First-principles data

Rb3Np4O13 (Cmcm)
functional: r²SCAN
volume: 15.6 Å^3/atom

F8Li2U (I4/m)
functional: r2SCAN+rVV10
volume: 12.5 Å^3/atom

CuMnTeI (I212121), transition: Néel
functional: r2SCAN fit to orders, Monte Carlo
Néel temperature from energy mapping: 174 K

BaC2O6Pb (R3m)
functional: HSE
calculated lowest direct bandgap: 4.86 eV

Au3RbSe2 (P63/mmc)
functional: HSEsol
ΔEf: -0.41 eV atom⁻¹

Mn2RbS4Ta (Cm)
functional: r2SCAN+rVV10
ΔEf: -1.02 eV atom⁻¹

Ag2InTi6 (I4/mmm), nonmagnetic calculation
functional: r²SCAN
volume: 17.6 Å^3/atom

NbV4C4 (I4/m)
functional: r²SCAN
volume: 10.3 Å^3/atom

MnO4Sn (I41md)
functional: r²SCAN
ρ: 6.17 g/cc
energy relative to competing phases: 66 meV atom⁻¹
cohesive energy Ec: 4.85 eV atom⁻¹

CrNa2NbO4 (P63/mmc)
functional: r²SCAN
calculated lowest direct bandgap: 1.63 eV

BaH2 (P4/nmm)
functional: r²SCAN
volume: 18.8 Å^3/atom
lab value: BaH2 (Pnma): volume = 18.54 Å³/atom (diffraction)

OsTlY2 (P4/mmm)
functional: r²SCAN
volume: 23.5 Å^3/atom

cobalt monoboride (CoB) (Cmcm), nonmagnetic calculation
functional: GGA-PBE
ΔEf: -0.38 eV atom⁻¹

Mg2BN2Cl (C2/c)
functional: r²SCAN
total magnetic moment per atom: 0.00 μ_B/atom

Na2O7SrTa2 (I4/mmm)
functional: r²SCAN
shear modulus: 58 GPa
E: 151 GPa

GaNiO5P (C2/m)
functional: r²SCAN
calculated lowest direct bandgap: 2.44 eV

diiron triselenide (Fe2Se3) (Pmmn)
functional: r²SCAN
total magnetic moment per atom: 0.00 μ_B/atom

GeOsP4 (C2/c)
functional: r²SCAN
total magnetic moment per atom: 0.00 μ_B/atom

Mn5O6 (C2/m)
functional: r2SCAN+U
ΔEf: -1.99 eV atom⁻¹

AsCoCrO5 (C2/c)
functional: r²SCAN
ρ: 4.82 g/cc
energy relative to competing phases: 34 meV atom⁻¹
cohesive energy Ec: 4.80 eV atom⁻¹

Ba4Sb2Se3Th (R3m)
functional: r2SCAN+rVV10
ΔEf: -1.90 eV atom⁻¹

chalcopyrite BCuS2
functional: r2SCANh
calculated VBM–CBM gap: 2.60 eV
lab value: optical gap = 3.61 eV (at an unstated temperature, by diffuse reflectance, on a powder)

CaFe2S4 (P21/c)
functional: r²SCAN
ρ: 2.94 g/cc
energy relative to competing phases: 36 meV atom⁻¹
cohesive energy Ec: 4.37 eV atom⁻¹

AlCsSe3Zn (Pm)
functional: r²SCAN
ρ: 4.42 g/cc
cohesive energy Ec: 3.34 eV atom⁻¹